Simulation summary

MS2 run on chalcopyrite ZnSiP₂ finished: bulk modulus = 98 GPa [experiment: bulk modulus = 97.5 GPa (powder)]
r2SCAN, Reuss's bound at 300 K run on α-Zr finished: bulk modulus = 93 GPa [experiment: bulk modulus = 89.24 GPa (298 K)]
PBE+U run on half-Heusler HfCoSb finished: bulk modulus = 142 GPa
BEEF-vdW, Reuss's bound, as under hydrostatic pressure run on ReB₄ (P6₃/mmc) finished: bulk modulus = 298 GPa